intermetallic Ni3Pd3AgBi (space group #38), magnetic moments reversed on every other (001) plane by HISS -> largest spin moment on one atom 0.980 μB
YBr3 (yttrium bromide) (space group #148) by DFT-LDA -> volume 32 Å³ per atom
intermetallic Ta3Ni4 (space group #139) by PBEsol+DMFT -> largest lasting moment of a d shell in the paramagnet 0.039 μB, largest instantaneous moment of a d shell 1.042 μB, mass enhancement of the quasiparticles 1.134
NiPtSi2 (nickel platinum silicide) (space group #26) by r2SCAN meta-GGA -> elastic Debye temperature 439.1 K
RhNiSi3Ge (space group #11) by PET-OMat-S (machine-learned potential) -> volume 15 Å³ per atom
AgSbSe (space group #62), uniaxially strained by -0.8% along [001] by r2SCAN meta-GGA -> calculated band gap 0.2 eV
C6H6INO (space group P21), at 1 GPa by RS-DDH -> calculated band gap 5.4 eV
Cd3Zn2Se3Te2 (space group R3m), at 4 GPa by SOGGA -> density of states within about 0.2 eV of the Fermi level 0.267 states/eV per atom
Cd5Be3S7Te (space group #8) by WC (remark: doubtful: it includes the strain energy of another functional's geometry) -> formation energy -0.7 eV per atom
PdGeS (space group #29), -0.75% biaxial strain parallel to (010) by HSE06 hybrid DFT -> onset of strong absorption (10 per μm) 1.412 eV, reflectance at 589 nm 46.43 %, refractive index at 589 nm 4.868, extinction coefficient at 589 nm 1.383, refractive index at 193 nm 1.714, extinction coefficient at 193 nm 1.869
SiF4 (space group C2/c), -1% biaxial strain in the (001) plane by rVV10 -> calculated smallest direct gap 7.518 eV
V2CSb (space group #194), +1.5% biaxial strain parallel to (0001) by HSE06 hybrid DFT -> volume 14 Å³ per atom
Ba3SSe2 (space group #164) by DFT (PBEsol) (remark: without LO-TO splitting) -> highest zone-center phonon frequency 204 cm⁻¹
Ag4MoTe4 (silver molybdenum telluride) (space group #121) by r2SCAN meta-GGA -> density of states within about 0.2 eV of the Fermi level 0.207 states/eV per atom, spin polarisation near the Fermi level 100 %, largest spin moment on one atom 1.828 μB
Ti2RuC (titanium ruthenium carbide) (space group #194) by DFT (PBEsol) -> bulk modulus 221 GPa
C18H15NO2 (space group #4) by optB88-vdW -> hole mass (harmonic mean over directions) 5.230 m_e
intermetallic Pt4NiAg (space group #123), FM state by BEEF-vdW -> density of states within about 0.4 eV of the Fermi level 1.151 states/eV per atom, spin polarisation near the Fermi level -18.40 %, largest spin moment on one atom 0.818 μB
Ag2CdSnS2Se2 (space group #39) by r2SCAN meta-GGA -> formation energy -0.3 eV per atom
In2Al5As4Bi3 (space group #160) by DFT-LDA (remark: doubtful: it includes the strain energy of another functional's geometry) -> formation energy -0.1 eV per atom
BaPb2Te3 (barium lead telluride) (space group #164), +0.5% biaxial strain parallel to (0001) by evGW0@PBEsol -> calculated smallest direct gap 1.741 eV, median energy of the optical transitions 3.357 eV
UPSe (space group #129), uniaxially strained by +2.4% along [001] by r2SCAN meta-GGA -> volume 22 Å³ per atom [measured: unstrained UPSe (P4/nmm): volume 21.30 Å³/atom (diffraction)]
intermetallic Mo5Co (space group #65) by MACE-MPA-0 (machine-learned potential) -> lowest optical phonon at the zone centre (negative if imaginary) 23.74 cm⁻¹
intermetallic TiCoNi2Al4 (space group #123) by r2SCAN meta-GGA -> density of states within about 0.2 eV of the Fermi level 0.493 states/eV per atom
intermetallic Ti3Co7 (space group #12), under an applied pressure of 10 GPa by r2SCAN meta-GGA -> lattice constant a 12.88 Å, lattice constant b 3.553 Å, lattice constant c 4.948 Å, density 8.400 g/cm³, mean distance to the nearest neighbour 2.414 Å, shortest distance from Ti to its first shell of neighbours 2.360 Å
Hf4NiGaN2 (hafnium nickel gallium nitride) (space group #187) by PET-OMat-S (machine-learned potential) -> shear modulus (Hill average) 85.71 GPa, Young's modulus (Hill average) 218.8 GPa, elastic constant C11 270.8 GPa, elastic constant C12 105.0 GPa, elastic constant C13 112.5 GPa, elastic constant C33 264.5 GPa
intermetallic NiAg2Al3 (space group #156) by optPBE-vdW -> density of states within about 0.2 eV of the Fermi level 0.404 states/eV per atom
intermetallic Ir7Pt (space group #42), uniaxially strained by -1.5% along [001] by r2SCAN meta-GGA -> volume 14 Å³ per atom
C6H10S6 (space group #5), under an applied pressure of 6 GPa by DFT-LDA -> calculated smallest direct gap 1.206 eV
Ag3GeF7 (space group #160) by r2SCAN meta-GGA -> median energy of the optical transitions 9.648 eV
Au2SnSb2 (space group R-3m), -3% biaxial strain in the (0001) plane by r2SCAN+SOC -> density of states within about 0.2 eV of the Fermi level 0.441 states/eV per atom
BaPd2As2 (barium palladium arsenide) (space group #12), under an applied pressure of 3 GPa by HSE06 hybrid DFT (remark: doubtful) -> density of states within about 0.2 eV of the Fermi level 0.339 states/eV per atom
C10H8BrP3O2 (space group #11) by DFT-LDA -> mean electron effective mass 2.37 electron masses